Simulation summary

[PBEsol+D3] orthorhombic PNO2F6 [#65], 1.5 GPa (remark: doubtful: it relaxed to a cell whose proportions differ from the given one's by over 8%): calculated band gap = 2.65 eV
[PET-OMAD-S (machine-learned potential)] rhombohedral ZrSi5C6 [#146]: shear modulus (Hill average) = 118.6 GPa, Young's modulus (Hill average) = 295.3 GPa, elastic constant C11 = 363.1 GPa, elastic constant C12 = 150.6 GPa, elastic constant C13 = 92.33 GPa, elastic constant C33 = 348.0 GPa
[r2SCAN] rhombohedral VNb2C2 [#166]: formation energy = -0.60 eV/atom
[PBEsol] orthorhombic Al3PAs2 [#44] (remark: doubtful): electron effective mass = 0.31 m_e
[r2SCAN] cubic LiAg2Si [#225]: formation energy = -0.07 eV/atom
[mBJ] orthorhombic YAlO3 [#62]: calculated band gap = 6.84 eV
[HSE06+D3(BJ)] tetragonal MoSbBi [#139], biaxial ε∥ = +0.5%, (001) plane: calculated band gap = 0.00 eV
[optB86b-vdW] CdAlSbS [R3m]: volume = 27.5 Å³/atom
[r²SCAN0+SOC] orthorhombic Ag2SeO4 [#70]: calculated smallest direct gap = 3.279 eV
[Stillinger-Weber (force field)] hexagonal Zn3SeTe2 [#186] (remark: without LO-TO splitting): highest zone-center phonon = 310 cm-1
[PBEsol] monoclinic Cs2TlInO4 [#10]: elastic Debye temperature = 274.9 K
[PBEsol+DMFT] Ta6VCr2Co3 [Immm]: largest lasting moment of a d shell in the paramagnet = 0.586 μB, largest instantaneous moment of a d shell = 1.783 μB, mass enhancement of the quasiparticles = 1.642
[PBEsol] cubic ScIr3C [#221]: Poisson's ratio (Hill average) = 0.364, longitudinal speed of sound in a polycrystal = 5.040 km/s, transverse speed of sound in a polycrystal = 2.334 km/s, elastic Debye temperature = 326.7 K
[LDA] La2Y2PSbBi2 [P2/m], +1.2% biaxial strain in the (100) plane: volume = 29.8 Å³/atom
[mBEEF] tetragonal MgNi2Al [#123], [110] axis strained uniaxially by +2.25%: volume = 12.7 Å³/atom
[AM05] tetragonal TiAu [#123]: volume = 16.2 Å³/atom [experimental value: TiAu (Pm-3m): volume 17.23 Å³/atom (diffraction)]